## Tm2O2S (thulium oxysulfide) (No. 164)
DFT-HSE06 results
remark: 4f levels left out
computed band gap: 4.16 eV

## Bi2GeO5 (No. 36)
DD-RSH-CAM with spin-orbit coupling results
computed band gap: 4.40 eV
experimental value: Bi2GeO5 (orthorhombic, Cmc21): optical gap = 3.35 eV (powder, nanostructure, from absorption edge near 370 nm, nanosheet microflowers, UV-vis diffuse reflectance)

## HgMoO4 (mercury(II) molybdate) (No. 88)
DFT-HSE06 results
computed band gap: 3.13 eV

## PdBe16Sn8Ge7As32 (No. 3)
DFT-HSE06 results
computed band gap: 0.00 eV

## TlY17Ir6O36 (P1)
DFT-r2SCAN results
computed band gap: 1.13 eV

## G-lanthanum disilicate (No. 14)
DFT-HSE06 results
computed band gap: 6.94 eV

## Ba2CrO5 (C2/m)
DFT-HSE06 results
computed band gap: 2.35 eV

## Ga5As3Te3 (No. 25)
QSGW results
computed band gap: 0.79 eV

## beta-TaON (P21/c)
evGW0 results
computed band gap: 3.13 eV
experimental value: band gap = 2.4 eV (powder, diffuse reflectance)

## Tl4V2O7 (thallium pyrovanadate) (No. 164)
DD-r²SCANH with spin-orbit coupling results
computed band gap: 3.63 eV

## ZrSeS (No. 156)
HSE06+D3 results
computed band gap: 1.05 eV
experimental value: ZrSeS (alloy, P-3m1): band gap = 1.32 eV (optical absorption)

## YbPtSb (No. 216)
DFT-HSE06 results
computed band gap: 0.19 eV

## perovskite calcium hafnate
DFT-HSE06 results
computed band gap: 6.15 eV

## Rb4BiAl(IO3)10 (No. 5)
r²SCANh results
computed band gap: 4.41 eV

## Y17Ir6SbO36 (P1)
r²SCANh results
computed band gap: 3.27 eV

## ScHf2N3 (No. 164)
DFT-HSE06 results
computed band gap: 0.00 eV